1. (11-20) wurtzite boron phosphide surface, 9.5 Å thick layer: RPBE calculated minimum vertical band gap 1.831 eV [expt.: BP (F-43m): smallest direct gap 4.25 eV (film, photo- and electroreflectance)]
2. Zn8SeS3Te4 in I-4m2: Stillinger-Weber (force field) volume per atom 25 A^3/atom
3. ordered Mo0.5W0.5S3 in P4cc: rev-vdW-DF2 formation energy -0.4 eV atom⁻¹
4. Ga2AlPAs2 in Imm2, neutral vacant P site (Va(P)), supercell of 30 atoms: r²SCAN (remark: doubtful) cell spin magnetic moment 0.332 μ_B, largest single-site spin moment (m_max) 0.038 μ_B
5. niobium(V) oxide (Nb2O5) in Pmmn, (010)-oriented surface, 12.9 Å thick layer: PET-MAD-S 1.6 (machine-learned potential) surface energy 0.8 J m⁻²
6. fergusonite YNbO4 in C2/c, (110) surface, 14.4 Å film: PBE average nearest-neighbour interatomic distance 1.949 Å, separation of the film's two opposite outermost atomic planes 13.52 Å, shortest interatomic distance 1.842 Å
7. MnFe intermetallic in P4/mmm, (110)-oriented surface, 3.4 Å thick layer: LDA (remark: doubtful) density of states N(E) averaged over approximately EF ± 0.2 eV 2.011 states/eV per atom
8. alpha-tin(II) sulfide in Pnma, atomically thin sheet, 2 monolayers: rev-vdW-DF2 ionization potential 4.6 eV [expt.: SnS (Pnma): ionisation energy 4.71 eV (single crystal, 300 K, XPS)]
9. Li2Mo6P3Cl3 in Pm: HSE06@PBE calculated minimum vertical band gap 0.301 eV
10. tungsten molybdenum silicide WMo2Si6 in C222, neutral vacant W site (Va(W)), 36-atom supercell, referenced to the pure elements: LDA (remark: doubtful: it includes the strain energy of another functional's geometry) defect formation energy 2.7 eV
11. ordered AlAs0.5Sb0.5 in P-4m2: HSE06@PBE calculated largest gap near EF 1.899 eV, calculated energy gap between occupied and unoccupied states 1.899 eV
12. LiTi3S6 in P-3m1, neutral Ti-on-Li antisite, 40-atom cell, from the pure elements: optB88-vdW (remark: doubtful: it includes the strain energy of another functional's geometry) defect formation energy 0.5 eV